DFT results

* YAlN2 (P4/mmm): PBEsol electron effective mass 0.10 m_e
* B$_{8}$N$_{7}$P (Cm), uniaxially strained by -1.6% along [100]: GFN1-xTB (tight binding) computed smallest direct gap 4.136 eV
* CaPb$_{2}$ (P6$_{3}$/mmc), under biaxial strain of -3% in the (0001) plane, other dimensions fixed: PET-OMat-S (machine-learned potential) energy relative to the unstrained cell 19.54 meV/atom, mean in-plane stress, positive in tension -3.358 GPa
* Sr$_{2}$ZrSnO$_{6}$ (Fm$\bar{3}$m): PBEsol formation energy -2.84 eV/atom
* Pd$_{2}$Si (P6$_{3}$/mmc), at 20 GPa: PET-OMAD-S (machine-learned potential) volume 12.7 Å³/atom [lab value: Pd2Si (P-62m) at ambient pressure: volume = 13.94 Å³/atom (diffraction)]
* WPO$_{5}$ (Pnma), uniaxially strained by +1% along [010]: PBEsol energy relative to the unstrained cell 0.588 meV/atom, uniaxial stress, positive in tension 1.542 GPa
* RuHfSr2O6 (#12), +1% biaxial strain in the (100) plane: MACE-MPA-0 (machine-learned potential) volume 13.4 Å³/atom
* TaWSe$_{2}$Te$_{2}$ (P$\bar{6}$m2), at 6 GPa: rev-vdW-DF2 change in volume -9.815 %
* Li4Cu2GeSb (P-4m2), +3.6% biaxial strain in the (100) plane: MACE-MPA-0 (machine-learned potential) volume 15.5 Å³/atom
* WMo$_{2}$N$_{3}$ (P$\bar{3}$m1), uniaxially strained by +1% along [0001]: r²SCAN lattice constant a 2.840 Å, lattice constant c 17.33 Å, density 11.46 g/cm³, mean distance to the nearest neighbour 2.177 Å, shortest distance from W to its first shell of neighbours 2.173 Å, longest distance from W to its first shell of neighbours 2.180 Å
* CoNiGeSi (Pmc2$_{1}$), uniaxially strained by -1.5% along [010]: PBEsol density of states within about 0.2 eV of the Fermi level 0.320 states/eV per atom, energy relative to the unstrained cell 1.294 meV/atom, uniaxial stress, positive in tension -2.044 GPa
* rock salt CrN (Fm$\bar{3}$m): PBE (remark: not the ground state) magnetic moment 1.28 μB/atom
* MnP-type WP (Pnma), at 3 GPa: PBEsol density of states within about 0.2 eV of the Fermi level 0.409 states/eV per atom
* Al$_{3}$Ti$_{3}$C$_{4}$ (P3m1): PBEsol density of states within about 0.2 eV of the Fermi level 0.521 states/eV per atom
* double perovskite Cs$_{2}$AgAsCl$_{6}$ (Fm$\bar{3}$m), uniaxially strained by -1.2% along [001]: PBE energy relative to the unstrained cell 0.349 meV/atom, uniaxial stress, positive in tension -0.282 GPa
* Pb$_{3}$SnTe$_{4}$ (P4/mmm): SevenNet-0 (machine-learned potential) shear modulus (Hill average) 21.44 GPa, Young's modulus (Hill average) 54.21 GPa, elastic constant C11 65.35 GPa, elastic constant C12 41.24 GPa, elastic constant C13 7.92 GPa, elastic constant C33 100.1 GPa
* ordered Mg$_{0.5}$Cd$_{0.5}$Cl$_{2}$, 2D sheet, +1.5% in-plane biaxial strain: PET-OMAD-S (machine-learned potential) energy relative to the unstrained cell 2.306 meV/atom, mean in-plane stress, positive in tension 0.599 N/m
* Na$_{2}$AgAl$_{3}$O$_{6}$ (C2/c): PBEsol electron effective mass 0.40 m_e
* Bi$_{5}$SbSe$_{4}$Te$_{5}$ (Cm): LDA volume 30.1 Å³/atom
* InAuSr4N2 (#38), +3.6% uniaxial strain along [100]: SevenNet-l3i5 (machine-learned potential) volume 25.8 Å³/atom
* cubic ZrO2 (Fm-3m): PBE (remark: without LO-TO splitting) highest zone-center phonon 548 cm-1 [lab value: ZrO2 (monoclinic, P21/c): highest zone-centre phonon = 753 cm⁻¹ (powder, Raman spectroscopy)]
* ordered W$_{0.75}$Mo$_{0.25}$O$_{3}$ (Cm), uniaxially strained by +1.2% along [100]: PBEsol (remark: doubtful) electron effective mass 0.40 m_e
* GeSi$_{3}$C$_{3}$Sn (P3m1): rVV10 volume 14.7 Å³/atom
* Ni$_{2}$Cu$_{3}$ (C2/m), under biaxial strain of -0.75% in the (100) plane: EAM (force field) energy relative to the unstrained cell 1.075 meV/atom, mean in-plane stress, positive in tension -2.011 GPa
* Cs5RbBr6 (P2/m), on the lattice of Cs5RbI6: HSE06 computed smallest direct gap 4.790 eV
* CuZnSSe (P3m1), under biaxial strain of +1% in the (10$\bar{1}$0) plane: WC computed band gap 0.00 eV
* TiTa$_{2}$NbC$_{4}$ (R3m), under biaxial strain of -1% in the (0001) plane: PET-MAD-S 1.6 (machine-learned potential) energy relative to the unstrained cell 2.820 meV/atom, mean in-plane stress, positive in tension -4.211 GPa
* Ba$_{4}$Sn$_{3}$PbO$_{12}$ (Im$\bar{3}$m): SevenNet-0 (machine-learned potential) (remark: without LO-TO splitting) highest zone-center phonon 708 cm-1
* VNbO$_{4}$ (I$\bar{4}$m2): PBEsol volume 12.0 Å³/atom
* YInAlN3 (P4mm): WC (remark: doubtful: the gap is so narrow that the bands may be crossed or inverted) computed smallest direct gap 0.266 eV
* YErV$_{2}$O$_{8}$ (I$\bar{4}$): PBEsol lattice constant a 5.005 Å, lattice constant c 11.08 Å, density 5.818 g/cm³, mean distance to the nearest neighbour 1.828 Å, shortest distance from Er to its first shell of neighbours 2.333 Å, longest distance from Er to its first shell of neighbours 2.347 Å
* Fe$_{2}$Co$_{4}$PbSi (R$\bar{3}$m), under biaxial strain of -0.5% in the (0001) plane: PET-OMat-S (machine-learned potential) volume 12.6 Å³/atom